First-principles data

With DFT (PBEsol), we obtain for ordered Mg0.75Zn0.25O in #156 a cell volume per atom of 12 Å3/atom.

Calculations on wurtzite CdSe in #186 with SevenNet-0+D3(BJ) (machine-learned potential) yield a Hill shear modulus of 11.37 GPa, a Young's modulus (Voigt–Reuss–Hill average) of 31.74 GPa, a second-order elastic constant C11 of 66.53 GPa, a second-order elastic constant C12 of 46.13 GPa, a second-order elastic constant C13 of 38.77 GPa and a second-order elastic constant C33 of 74.36 GPa. In experiments on it, the shear modulus is 15.3 GPa, the Young's modulus is 42 GPa, the C11 is 74.9 GPa (single crystal, 298 K), the C12 is 45.2 GPa (hexagonal, single crystal, constant electric field), the C13 is 39.3 GPa (at room temperature, on a single crystal) and the C33 is 84.3 GPa.

With DFT (PBE), we obtain for ordered AlTa0.5Nb0.5O4 in #44 an electron effective mass of 1.46 mₑ.

With DFT (LDA), we obtain for GeZnO2 in #99 (remark: doubtful) a harmonic mean of the directional hole effective masses of 0.926 mₑ.